Computed values

Ta3Sn [Pm-3n]
functional: PET-OMat-S (machine-learned potential)
atomic volume: 19 Å³ per atom
measured: volume = 18.36 Å³/atom (diffraction)

BaMg2LaFe [Imma], Imma order
functional: PET-OMat-S (machine-learned potential)
atomic volume: 29 Å³ per atom

lithium hexahydridoplatinate(IV) [No. 225]
functional: r2SCAN meta-GGA
atomic volume: 8 Å³ per atom

TiTaCu5Pt [Pmm2]
functional: PET-OMat-S (machine-learned potential)
atomic volume: 14 Å³ per atom

MgAl2Se4 [No. 111], P-42m configuration
functional: BEEF-vdW
atomic volume: 26 Å³ per atom

NbSnS4 [No. 10]
functional: HSE06+D3(BJ)
atomic volume: 20 Å³ per atom

Cu8Ru [I4/mmm]
functional: r2SCAN meta-GGA
atomic volume: 12 Å³ per atom

uranium dibismuthide [No. 62]
functional: r2SCAN meta-GGA
atomic volume: 31 Å³ per atom
measured: UBi2 (P4/nmm): volume = 29.33 Å³/atom (diffraction)

rock-salt GeSe [Fm-3m], at 2 GPa
functional: DFT-LDA
atomic volume: 20 Å³ per atom
measured: GeSe (Pnma) at ambient pressure: volume = 22.57 Å³/atom (diffraction)

RuOCl2 [No. 71], pressurized to 4 GPa
functional: rVV10
atomic volume: 17 Å³ per atom

TiPtGe [No. 129], (001) in-plane biaxial strain of +0.75%
functional: r2SCAN meta-GGA
atomic volume: 19 Å³ per atom

NbWTi2O8 [No. 21]
functional: MACE-MPA-0 (machine-learned potential)
remark: doubtful: it relaxed to a cell whose proportions differ from the given one's by over 8%
atomic volume: 13 Å³ per atom

Ta2TiWCo8 [No. 115], pressurized to 8 GPa
functional: r2SCAN meta-GGA
atomic volume: 12 Å³ per atom

ordered Cd0.75Zn0.25S [No. 166]
functional: PET-MAD-S 1.6 (machine-learned potential)
atomic volume: 19 Å³ per atom

Pt3PdTe8 [R-3m]
functional: r2SCAN+D3(BJ)
atomic volume: 27 Å³ per atom

LuSc2ZnN [No. 123]
functional: HSE06 hybrid DFT
atomic volume: 18 Å³ per atom

Ge2H8N2 [No. 14], pressurized to 2 GPa
functional: DFT-LDA
atomic volume: 9 Å³ per atom

Y2Ag [No. 189], pressurized to 1 GPa
functional: PET-OMAD-S (machine-learned potential)
atomic volume: 26 Å³ per atom

Ta4IrZn3 [Pmmm]
functional: HISS
atomic volume: 16 Å³ per atom

germanium [No. 96], (100) in-plane biaxial strain of +3%
functional: DFT (PBEsol)
atomic volume: 21 Å³ per atom
measured: unstrained Ge (P43212): volume = 20.45 Å³/atom (diffraction)

Ti2AlC MAX phase [P63/mmc], -3% uniaxial strain along [1-100]
functional: HSE06 hybrid DFT
atomic volume: 13 Å³ per atom

NbS [P-6m2], +0.75% biaxial strain in the (0001) plane
functional: optB88-vdW
atomic volume: 16 Å³ per atom
measured: unstrained NbS (P-6m2): volume = 15.55 Å³/atom (diffraction)

Hf3TaBi2As2 [P3m1]
functional: MS0
atomic volume: 21 Å³ per atom

spinel trinickel tetraselenide, (001) in-plane biaxial strain of +0.5%
functional: r2SCAN meta-GGA
atomic volume: 18 Å³ per atom
measured: unstrained Ni3Se4 (C2/m): volume = 16.79 Å³/atom (diffraction)